{"formula": "tetragonal Au2CaMg", "sg": "P4/mmm, tetragonal", "xc": "PBEsol", "volume [Å³/atom]": 20.1}
{"formula": "BaZrN2", "sg": "P4/nmm", "xc": "HSE06", "computed smallest direct gap [eV]": 2.075, "observed": "smallest direct gap 1.99 eV (298 K, diffuse reflectance)"}